* TiMo2Si2C5 [P3m1], neutral C vacancy (site 2 of 5), 40-atom cell, from the pure elements: OFR2 (remark: doubtful: it includes the strain energy of another functional's geometry) formation energy E<sub>f</sub> 0.77 eV
* barium strontium iridium oxide (BaSrIr<sub>2</sub>O<sub>6</sub>) [P3m1]: BEEF-vdW V/N 15.2 Å3/atom
* cuprous chromite [Cmcm], Vac<sub>O</sub><sup>0</sup> center, simulation box of 32 atoms: GGA-PBEsol average outward relaxation of the first-neighbor shell around the defect -0.145 angstrom, maximum host-atom displacement 0.326 angstrom
* CsVAsPS7 [P1]: r²SCAN formation enthalpy -0.70 eV atom⁻¹
* SrCoAsO6 [P312]: PBEsol+U effective mass of electrons 2.77 m_0
* zirconium niobium oxide (ZrNbO<sub>4</sub>) [C2/m], (001) surface, thickness t = 6.4 Å: HSE (remark: doubtful: a missing or small moment may come from starting with too little spin, or none) WF 1.92 eV
* Ta-Pt compound Ta<sub>5</sub>Pt [C2/m]: BEEF-vdW (remark: doubtful: it includes the strain energy of another functional's geometry) formation enthalpy -0.24 eV atom⁻¹
* WMoSTe<sub>3</sub> [P2<sub>1</sub>/m], atomically thin sheet, layer count 2: LDA conduction band minimum below the vacuum level 3.76 eV
* AgC2N3 [Pnma]: r²SCAN a-axis length 16.05 angstrom, unit-cell parameter b 3.540 angstrom, c-axis length 6.202 angstrom; vs observed: a = 16.133, b = 3.612, c = 5.983 Å (diffraction, on the paper's own axes)
* Pd-In compound PdIn [Pm-3m], Ga<sub>Pd</sub> center, 1/16 substitution: r²SCAN a-axis length 3.279 angstrom, mean dopant–neighbour distance over the 8 closest atoms 2.903 angstrom, volumetric strain based on volume per atom 1.080 %
* Ba-Ag-Cu compound Ba<sub>2</sub>AgCu [P2<sub>1</sub>/m], (010) surface, thickness t = 9.3 Å: r²SCAN surface energy γ 0.49 J m⁻²
* HgZn2SSe2 [I-4m2], (100) surface, 4.0 Å film: N12-SX calculated band gap 2.53 eV
* Pt-Pd compound Pt<sub>5</sub>Pd [P4/mmm]: HSE N(E) within ~0.4 eV of E<sub>F</sub> 1.235 states/eV per atom
* Mg-Pd-Ga compound Mg<sub>2</sub>PdGa<sub>8</sub> [Cmmm], In<sub>Ga</sub> center (site 1 of 3), 1/24 substitution: PET-OMat-S (machine-learned potential) (remark: doubtful: it relaxed to a cell whose proportions differ from the given one's by over 8%) substitution energy E<sub>sub</sub> 0.13 eV
* CdZn<sub>4</sub>S<sub>2</sub>Se<sub>3</sub>(11-20) slab [R3m], thickness t = 7.9 Å: PET-OMat-S (machine-learned potential) surface energy γ 0.30 J m⁻²
* GaAsO4 [C2221], (110) surface, 5.0 Å film: LDA calculated minimum direct band gap 3.610 eV